Simulation summary

- TiNbCo4 in F-43m: TPSS total magnetic moment per atom 0.15 μ_B/atom
- Ga5P2As2Sb in No. 8, (001) biaxial strain, ε = +2%: GFN1-xTB (tight binding) mean atomic volume 24.8 A^3/atom
- CuAl2O2S2 in No. 74, uniaxially strained by +1.5% along [010], zero transverse strain: SevenNet-l3i5 (machine-learned potential) energy relative to the unstrained structure 0.946 meV atom⁻¹, uniaxial tensile stress (negative in compression) 1.542 GPa
- defect chalcopyrite cadmium indium selenide in No. 82: HSE06@PBE calculated minimum direct band gap 1.725 eV [experiment: smallest direct gap = 1.49 eV (β, absorption edge)]
- TiO2 (titania) in No. 154: PBE0 calculated bandgap 5.81 eV [experiment: TiO2 (phase not stated): band gap = 3.2 eV]
- Sr2CdTeS6 in No. 87: PBEsol theoretical density 4.172 g cm⁻³, mean NN distance 2.617 Å, length of lattice vector a 6.624 Å, cell length c 11.02 Å, mean Te-site bond distance (CN = 6) 2.619 Å
- ZrTi3Si2Ge2 in Pmm2: PBE density of states within about 0.2 eV of the Fermi energy 0.499 states/eV per atom
- cubic lithium cesium molybdate: PBE length of lattice vector a 8.521 Å, theoretical density 3.218 g cm⁻³, mean NN distance 2.048 Å
- γ-gallium(II) selenide, (0001) biaxial strain, ε = -1.6%: HSE06@PBE (remark: doubtful: the step to a band edge, which was taken from another method's bands, may not hold here) calculated minimum direct band gap 1.849 eV [experiment: unstrained GaSe (R3m): band gap = 2.1 eV (Photoluminescence)]
- ordered Ga0.5Al0.5P in No. 8: r²SCAN+D3(BJ) (remark: doubtful) electron effective mass 0.33 m₀
- In4Ga2NSb5 in No. 156: PBEsol length of lattice vector a 4.336 Å, cell length c 21.52 Å, theoretical density 5.789 g cm⁻³, mean NN distance 2.566 Å
- Zn4S2SeTe in No. 156, P3m1 ordered phase, 40% dissimilar pairs: Stillinger-Weber (force field) mean atomic volume 23.0 A^3/atom